First-principles data

| Formula | Symmetry | Case | Functional | Remark | Result | measured |
|---|---|---|---|---|---|---|
| germanium monosulfide (GeS) | - | atomically thin sheet, isotropic in-plane strain of +1.2% | WC | - | direction-averaged hole mass m_h (harmonic mean) 0.232 mₑ | - |
| CaNbAsO₆ | P312 | using the PbNbAsO₆ cell parameters | SCAN | - | calculated band-gap energy 2.6 eV | - |
| SiGe | Pmma | +2% biaxial strain in the (010) plane | DFT (PBEsol) | - | V/N 22 Å³/atom | - |
| intermetallic CaMg₂Bi₂ | P3̄m1 | -4.5% [112̄0] uniaxial strain | WC | - | wavenumber of the lowest-lying optical phonon at the Brillouin zone centre (negative if imaginary) 57.11 cm⁻¹ | - |
| NaLiTa2O6 | R32 | - | DFT (PBEsol) | - | V/N 11 Å³/atom | - |
| lanthanum yttrium tantalum oxide LaYTa₂O₈ | P2 | (001) in-plane biaxial strain of +0.8% | DFT (PBE) | - | direction-averaged hole mass m_h (harmonic mean) 2.442 mₑ; E_strain 0.881 meV atom⁻¹; avg. in-plane stress (+ = tension) 1.576 GPa | - |
| titanium tantalum niobium carbide TiTa₂NbC₄ | Cm | (010) in-plane biaxial strain of +3% | DFT (PBE) | - | N(E) within ~0.2 eV of E_F 0.330 states/eV per atom; E_strain 37.81 meV atom⁻¹; avg. in-plane stress (+ = tension) 17.40 GPa | - |
| CrTiCN | Pmmm | (001) in-plane biaxial strain of +2.4% | DFT (PBE) | - | net magnetization 0.0 μ_B/atom | - |
| intermetallic Li₂PdIn | F4̄3m | using the Li₂PdAl cell parameters | PET-MAD-S 1.6 (machine-learned potential) | without LO-TO splitting | highest optical phonon frequency at Γ 438 cm⁻¹ | - |
| zirconium molybdenum sulfide ZrMoS₄ | P2/m | - | r2SCAN meta-GGA | - | N(E) within ~0.2 eV of E_F 0.606 states/eV per atom | - |
| scandium aluminum nitride Sc₂AlN₃ | R3 | using the In₂AlN₃ cell parameters | DFT-LDA | doubtful | average electron effective mass 1.13 mₑ | - |
| cadmium tin zinc oxide CdSn₂ZnO₄ | I4mm | - | HSE06@PBE | - | calculated band-gap energy 1.5 eV | - |
| ZnSnO3 | R3c | - | DFT (PBE) | - | lattice parameter a 5.350 angstrom; lattice parameter c 14.22 angstrom; density ρ 6.558 g cm⁻³; mean nearest-neighbour (NN) spacing 2.034 angstrom; smallest separation between any tin atom and another atom 2.074 angstrom | a = 5.262, c = 14.003 Å (powder) |
| Pt3PdGeSi3 | Pm | at 16 GPa | PW91 | - | N(E) within ~0.2 eV of E_F 0.235 states/eV per atom | - |
| copper tin antimonide Cu₁₂Sn₃Sb | Pmm2 | - | MACE-MPA-0 (machine-learned potential) | - | V/N 15 Å³/atom | - |
| cubic perovskite calcium zirconate | - | using the SrZrO₃ cell parameters | r2SCAN meta-GGA | - | average electron effective mass 0.54 mₑ | - |
| LuInGa2O6 | P-3m1 | - | MACE-MPA-0 (machine-learned potential) | - | elastic modulus C44 100.5 GPa; ν_VRH 0.308; aggregate compressional wave velocity V_P 6.047 km s⁻¹; aggregate shear-wave velocity V_S 3.186 km s⁻¹; Debye temperature from elastic wave velocities 462.6 K | - |
| lead tin titanium oxide Pb₂SnTiO₆ | Fm3̄m | - | PET-MAD-S 1.6 (machine-learned potential) | - | V/N 13 Å³/atom | - |
| InGaPAs | Pmm2 | +2.4% [010] uniaxial strain | DFT (PBE) | - | lattice parameter a 4.109 angstrom; b 4.237 angstrom; lattice parameter c 5.819 angstrom; density ρ 4.760 g cm⁻³; mean nearest-neighbour (NN) spacing 2.496 angstrom; shortest As–neighbor distance in the first coordination shell 2.520 angstrom | - |
| Ga₃As₂Sb | Imm2 | - | r2SCAN meta-GGA | - | calculated band-gap energy 0.6 eV | - |
| molybdenum mononitride (MoN) | F4̄3m | - | PBE+rVV10L | - | N(E) within ~0.2 eV of E_F 1.039 states/eV per atom; mean Fermi speed 3.886 10⁵ m/s; ΔE relative to P63mc 381.0 meV atom⁻¹ | - |
| magnesium zinc oxide Mg₃Zn₂O₅ | R3̄m | (0001) in-plane biaxial strain of -4.5% | B3LYP+D3(BJ)-ATM | - | calculated band-gap energy 4.6 eV | - |
| intermetallic Ag₃Au₃Sn₂ | P6̄m2 | - | DFT-LDA | doubtful: it includes the strain energy of another functional's geometry | heat of formation 0.0 eV atom⁻¹ | - |
| L10 FePd | P4/mmm | spins ferromagnetic | SCAN | - | N(E) within ~0.4 eV of E_F 0.580 states/eV per atom; spin polarisation near the Fermi level -56.32 %; maximum spin magnetic moment on a single atom 3.159 μB | FePd (P4/mmm): ordered moment = 3.01 μB (for Fe, extrapolated from room temperature to 0 K, by neutron diffraction) |